Simulation summary

## Mn1 Ta1 Ti2 [P4/mmm]
HSE06 hybrid DFT results
remark: doubtful: it includes the strain energy of another functional's geometry
heat of formation: 0.2 eV/atom

## Cu1 Mg1 Ni1 Sc1 [F4̄3m], neutral Mg-on-Cu antisite, supercell size: 32 atoms
DFT-LDA results
DOS within ~0.4 eV of E_F: 0.673 states/eV per atom

## Cd3 Hg3 Mg1 S7 [P1], Hg-site Sb (site 1 of 3), substituted fraction x = 1/6
MACE-MPA-0 (machine-learned potential) results
substitutional energy: 0.8 eV

## Bi1 Zr1 [P2₁3], neutral C in an interstitial position, supercell of 32 atoms, under zirconium-rich conditions
DFT (PBEsol) results
E_f: 1.4 eV

## Sc2HfGa [P4/mmm], (110) surface, 4.5 Å film
HSE06 hybrid DFT results
WF: 3.7 eV

## Ga2 S1 Se2 [Cc], neutral vacancy on the S sublattice, supercell size: 30 atoms
evGW0@r²SCAN results
theoretical largest spacing between adjacent energy levels near the Fermi level: 2.850 eV
theoretical HOMO-LUMO energy gap ΔE_HL: 2.850 eV

## Nb
DFT (PBEsol) results
unit-cell parameter a: 3.273 Å
lab value: a = 3.3 Å (293 K, X-ray diffraction)

## Co1 Ru3 Si5 W1 [P4mm]
HISS results
DOS within ~0.2 eV of E_F: 0.361 states/eV per atom

## Cl4 Nb1 [C2/m]
rev-vdW-DF2 results
volume per atom: 24 A^3/atom
lab value: volume 24.57 Å³/atom (diffraction)

## Ni1 Pt1 Sb4(110) surface [P2/m], 6.3 Å thick film
HSE06 hybrid DFT results
theoretical band gap: 0.3 eV

## Ge1 Te4 Ti1 [Cmc2₁], sheet, thickness of 2 layers
HSE06+D3(BJ) results
conduction-band effective mass: 0.46 m_0

## orthorhombic CdP₂
HISS results
theoretical largest spacing between adjacent energy levels near the Fermi level: 2.458 eV
theoretical HOMO-LUMO energy gap ΔE_HL: 2.458 eV
lab value: CdP2 (phase not stated): band gap 2.02 eV

## Se1 Te2 [R3m]
r²SCAN+rVV10 results
theoretical largest spacing between adjacent energy levels near the Fermi level: 0.603 eV
theoretical HOMO-LUMO energy gap ΔE_HL: 0.603 eV

## As3 Bi2 P1 Sn8 [Pm]
DFT (PBEsol) results
volume per atom: 26 A^3/atom

## Ag2 Ge1 S2 Te1(100) surface [Imm2], 4.1 Å thick film
HSE06 hybrid DFT results
surface energy: 0.2 J m⁻²

## Ca1 O6 Te1 Zr1 [P312], O-site N, substituted fraction x = 1/18
DFT (PBEsol) results
theoretical HOMO-LUMO energy gap ΔE_HL: 0.829 eV

## La1 Lu1 O2 [R3̄m]
SevenNet-l3i5 (machine-learned potential) results
volume per atom: 15 A^3/atom

## Cd5 Mg1 S1 Te5 [P3m1], neutral Cd-on-Te antisite (site 1 of 5), 36-atom supercell, referenced to the pure elements
MACE-MPA-0 (machine-learned potential) results
E_f: 2.3 eV

## FeCo3Ni2 [C2/m], (110) surface, 9.6 Å film
HSE12s results
theoretical band gap: 0.0 eV

## LaPdSn [P-62m], (10-10) surface, 13.1 Å film
HISS results
WF: 2.7 eV

## Ni2 Pd13 [P1̄]
v2-sregTM results
net magnetization: 0.4 μ_B/atom

## Pt1 Se1 [P4₂/m]
sX-LDA results
theoretical lowest direct bandgap: 0.968 eV

## Ag1 Ba1 F6 [C2/m]
DFT (PBEsol) results
volume per atom: 15 A^3/atom

## Au1 Ba2 I1 O2(112̄0) surface [R3̄m], 8.7 Å thick film
HSE06 hybrid DFT results
surface energy: 0.4 J m⁻²